[rev-vdW-DF2] TaS2 in R-3m, P = 4 GPa: V/N = 18.3 Å^3/atom [lab value: TaS2 (Fmm2) at ambient pressure: volume 35.06 Å³/atom (diffraction)]
[DFT-r2SCAN] Sr3Pd3Ga2Sn in Imm2: V/N = 23.3 Å^3/atom
[HISS] 1:2 ordered perovskite Ba3MgTa2O9, P = 6 GPa: V/N = 13.0 Å^3/atom [lab value: Ba3MgTa2O9 (P-3m1) at ambient pressure: volume 13.65 Å³/atom (diffraction)]
[DFT-PBEsol] NaPuCO5 in P63/mmc: V/N = 12.7 Å^3/atom
[DFT-PBEsol] Zr3PdNiCuAl3 in P-6, -0.75% (11-20) biaxial strain: V/N = 16.2 Å^3/atom
[DFT-PBEsol] Mn3Ir in I4/mmm, +2.4% biaxial strain in the (001) plane: V/N = 11.7 Å^3/atom
[DFT-PBEsol] L12 TiAl3: V/N = 15.4 Å^3/atom
[DFT-r2SCAN] Sr2CuF6 in Cmce, under uniaxial strain of +1% in the [100] direction: V/N = 15.0 Å^3/atom [lab value: unstrained Sr2CuF6 (Cmce): volume 14.88 Å³/atom (diffraction)]
[MACE-MPA-0 (machine-learned potential)] Pb7SnS6Se2 in P2/m, +1.5% (100) biaxial strain: V/N = 28.2 Å^3/atom
[DFT-r2SCAN] A15 Cr3Ru in Pm-3n: V/N = 12.1 Å^3/atom
[DFT-PBEsol] Rb2VBr5 in I4mm, under uniaxial strain of -2.4% in the [001] direction: V/N = 34.7 Å^3/atom
[r2SCAN+D3(BJ)] C14H10N4O4 in P-1: V/N = 10.1 Å^3/atom [lab value: volume 10.53 Å³/atom (298 K, diffraction)]
[DFT-r2SCAN] Ta4N5 in I4/m, -1% (100) biaxial strain: V/N = 11.1 Å^3/atom
[MACE-MPA-0 (machine-learned potential)] CsB3S5 in P1, +3% uniaxial strain along [100]: V/N = 24.6 Å^3/atom
[DFT-r2SCAN] Mn3Co3Ni2 in Immm (remark: doubtful): V/N = 11.7 Å^3/atom
[DFT-PBEsol] InAl5P2As4 in P3m1: V/N = 22.9 Å^3/atom
[PET-OMAD-S (machine-learned potential)] NbPd6Cu in Amm2, +1% (010) biaxial strain: V/N = 14.6 Å^3/atom
[rVV10] CO2 in P42/mnm: V/N = 14.0 Å^3/atom [lab value: CO2 (Pa-3): volume 14.82 Å³/atom (150 K, diffraction)]
[DFT-r2SCAN] NiZnC6N6 in Fm-3m: V/N = 19.4 Å^3/atom
[vdW-DF-C09] BaPtPb3 in I4mm: V/N = 29.7 Å^3/atom
[BLYP] Pb3SnSe2Te2 in P4/mmm: V/N = 35.2 Å^3/atom
[DFT-PBEsol] Pb3Ge5Se2Te6 in Cm: V/N = 27.6 Å^3/atom
[DFT-r2SCAN] Pb2STe in Cmmm: V/N = 30.6 Å^3/atom
[DFT-PBEsol] Y4LuP5 in I4/m: V/N = 21.6 Å^3/atom